Simulation summary

Compound & Space group & experimental value & Method & Atomic volume [Å³/atom] \\
\hline
SrHg & Pm-3m & volume 30.93 Å³/atom (diffraction) & DFT-PBE & 32.5 \\